Computed values

Crystal; Symmetry; System; Method; Remark; Result; lab value
intermetallic FePdPtNi; Pmmm; on the lattice of FeCoPtNi; DFT-PBE; -; magnetic moment 1.1 μB per atom; -
titanium cobalt tin silicide Ti3Co3SnSi2; P-62m; on the lattice of Ti3Co3GeSi2; SCAN; -; calculated bandgap energy 0.0 eV; -
beta-Sn3N4; P63/m; -2% biaxial strain in the (11-20) plane; DFT (LDA); -; cell volume per atom 16 Å^3/atom; -
SiGe; R-3m; -0.5% biaxial strain in the (11-20) plane; GFN1-xTB (tight binding); without LO-TO splitting; top zone-centre optical mode 397 cm⁻¹; Si0.5Ge0.5 (diamond-type random alloy, Fd-3m): highest zone-centre phonon 490 cm⁻¹ (film, 300 K, Raman scattering)
Hg3SeTe2; P3m1; -3.6% uniaxial strain along [0001]; PET-OMAD-S (machine-learned potential); -; "E(ε) − E(0) 6.165 meV/atom; longitudinal stress in uniaxial tension (+) or compression (−) -1.692 GPa"; -
Ga3PAs2; Cm; +2.4% uniaxial strain along [001]; GFN1-xTB (tight binding); -; cell volume per atom 24 Å^3/atom; -
intermetallic Fe2Co3Ni3; P-4m2; -; DFT (r2SCAN); doubtful: it includes the strain energy of another functional's geometry; ΔH_f -0.1 eV per atom; -
GaAl3O6; R3; +3% uniaxial strain along [0001], other dimensions held; RPBE+D3; -; calculated bandgap energy 4.6 eV; GaAl3O6 (alloy, R-3c): band gap 7.88 eV (film, XPS energy-loss onset)
indium copper oxide InCu7O4; C2/m; +2.25% biaxial strain in the (001) plane; DFT (r2SCAN); -; "E(ε) − E(0) 1.714 meV/atom; mean in-plane stress (negative in compression) 0.880 GPa"; -
α-cristobalite SiO2; P41212; -; DFT-PBE; -; "G_Hill 41.27 GPa; modulus of elasticity (Hill average) 64.15 GPa; relative total energy (P3221 phase taken as zero) -7.69 meV/atom; longitudinal sound velocity v_l (polycrystalline) 5.679 km s⁻¹; polycrystalline transverse sound velocity 4.366 km s⁻¹"; "shear modulus 39.1 GPa (Hill average of Brillouin-scattering elastic constants), Young's modulus 65.2 GPa (low cristobalite); SiO2 (amorphous): longitudinal speed of sound 6000 m/s (293 K, inelastic X-ray scattering); SiO2 (amorphous, fused silica): transverse speed of sound 3800 m/s (298 K, approximate typical value)"
Pb3Ge5S3Se5; -; 2D form, on the lattice of Sn3Ge5S3Se5; DFT-PBE; -; directionally averaged hole effective mass (harmonic mean) 0.288 m_e; -
stannite CoCu2SiS4; -; +1.6% biaxial strain in the (001) plane; HSEsol; -; largest single-site spin moment (m_max) 2.526 μB; -
strontium ruthenium oxide SrRuO3; I4/mcm; -1.6% biaxial strain in the (100) plane; DFT-PBEsol; -; magnetic moment 0.3 μB per atom; unstrained SrRuO3 (orthorhombic distorted perovskite (GdFeO3 type), Pnma): saturation moment per atom 0.28 μB (high-field magnetization)
Se; Pbam; -; DFT-PBE; doubtful; "mean density of states in a window of roughly ±0.2 eV centred on E_F 0.460 states/eV per atom; Fermi-surface average of v_F 9.064 10⁵ m/s"; -
ordered Cd0.25Zn0.75S0.5Te0.5; Cmm2; +1% biaxial strain in the (010) plane; DFT (r2SCAN); -; "lattice parameter along the a axis 8.363 angstrom; b-axis lattice constant 8.313 angstrom; cell length c 5.890 angstrom; D_calc 5.092 g/cm3; average distance from each atom to its closest neighbor 2.478 angstrom; shortest center-to-vertex distance in the Cd coordination polyhedron 2.576 angstrom"; -
cubic TiBaO3; -; -1.5% biaxial strain in the (110) plane; GW (G0W0 from PBE); -; calculated bandgap energy 3.0 eV; unstrained TiBaO3 (Pm-3m): band gap 3.41 eV (thermal gap from high-temperature equilibrium conductivity (above 600 C), conductivity minimum vs PO2)
intermetallic RhCo2Ni; Pmm2; +2.4% uniaxial strain along [010]; DFT-PBEsol; -; magnetic moment 1.2 μB per atom; -
ordered GaP0.75As0.25; Amm2; +0.75% uniaxial strain along [100]; DFT-PBEsol; -; cell volume per atom 21 Å^3/atom; -
scandium niobium selenide ScNbSe4; P-6m2; -; optB88-vdW; -; mean density of states in a window of roughly ±0.2 eV centred on E_F 1.138 states/eV per atom; -
barium zirconium titanium oxide Ba3ZrTi2O9; P4mm; -; DFT-PBEsol; -; cell volume per atom 13 Å^3/atom; -
ordered W0.5Mo0.5Se1.5Te0.5; P3m1; -0.75% uniaxial strain along [11-20]; rev-vdW-DF2; doubtful; electron effective mass 0.54 m_e; -
Ta4Sn2C3Ge3; P3m1; -; rev-vdW-DF2; -; mean density of states in a window of roughly ±0.4 eV centred on E_F 0.582 states/eV per atom; -
hexagonal BN; -; -; GW (G0W0 from LDA); -; calculated direct band gap 4.977 eV; BN (hexagonal (h-BN), P63/mmc): smallest direct gap 6.45 eV (film, doped, 300 K, photocurrent excitation spectroscopy)
InBAsSb; Pmm2; -; MACE-MPA-0 (machine-learned potential); -; bulk modulus K 56 GPa; -
WSeTe; P-6m2; -1.5% biaxial strain in the (0001) plane; PBE+D3(BJ); -; electron effective mass 0.36 m_e; -
sodium beryllium arsenide NaBeAs; F-43m; -; GW (G0W0 from PBEsol); -; calculated direct band gap 2.597 eV; -
intermetallic TiTaCo6; P4/mmm; -; WC; -; "mean density of states in a window of roughly ±0.2 eV centred on E_F 1.210 states/eV per atom; spin polarization P close to the Fermi level -47.76 %; largest single-site spin moment (m_max) 1.033 μB"; -
intermetallic Cu3Co3Ni4; P4mm; -; DFT (LDA); -; "mean density of states in a window of roughly ±0.2 eV centred on E_F 1.007 states/eV per atom; spin polarization P close to the Fermi level -55.35 %; largest single-site spin moment (m_max) 1.665 μB"; -
scandium yttrium aluminum nitride ScYAl2N4; P2/m; -1.5% biaxial strain in the (010) plane; DFT-PBEsol; -; "lattice parameter along the a axis 5.241 angstrom; b-axis lattice constant 3.146 angstrom; cell length c 5.319 angstrom; D_calc 4.904 g/cm3; average distance from each atom to its closest neighbor 2.116 angstrom; shortest center-to-vertex distance in the N coordination polyhedron 2.044 angstrom"; -
intermetallic TaNb2; Fmmm; -; DFT-PBE; -; largest Nb–ligand distance in the first coordination shell 2.873 angstrom; -
GeTi2O6; C222; -; optB88-vdW; doubtful: it includes the strain energy of another functional's geometry; ΔH_f -2.7 eV per atom; -
ordered Cd0.5Zn0.5S; Pm; -0.75% biaxial strain in the (001) plane; DFT-PBEsol; -; "largest Cd–ligand distance in the first coordination shell 2.531 angstrom; perpendicular strain ε_⊥ along the (001) normal 0.592 %"; -